{"compound": "SrZrN2", "space_group": "R-3m", "system": "temperature: 300, mass of: Sr, mass: 40.1", "method": "Boltzmann equation in the hybrid HSE06, with Sr's mass set to 40.1", "mean lattice thermal conductivity at 300 K by the Boltzmann equation in HSE06, with one element's mass changed [W/(m K)]": 5.12, "lattice thermal conductivity in its best direction at 300 K by the Boltzmann equation in HSE06, with one element's mass changed [W/(m K)]": 5.87, "lattice thermal conductivity in its worst direction at 300 K by the Boltzmann equation in HSE06, with one element's mass changed [W/(m K)]": 3.63, "ratio of the best direction's lattice thermal conductivity to the worst's at 300 K by the Boltzmann equation in HSE06, with one element's mass changed": 1.62, "mean lattice thermal conductivity with one isotope of each element at 300 K by the Boltzmann equation in HSE06, with one element's mass changed [W/(m K)]": 5.15, "mean width of the phonons, as a share of their frequency, at 300 K by the Boltzmann equation in HSE06, with one element's mass changed [%]": 5.99}
{"compound": "TiGd4O4Se4", "space_group": "C2/m, no. 12", "method": "DFT-r2SCAN", "theoretical band gap [eV]": 0.7, "experiment": "band gap 0.38 eV (polycrystal, transport gap)"}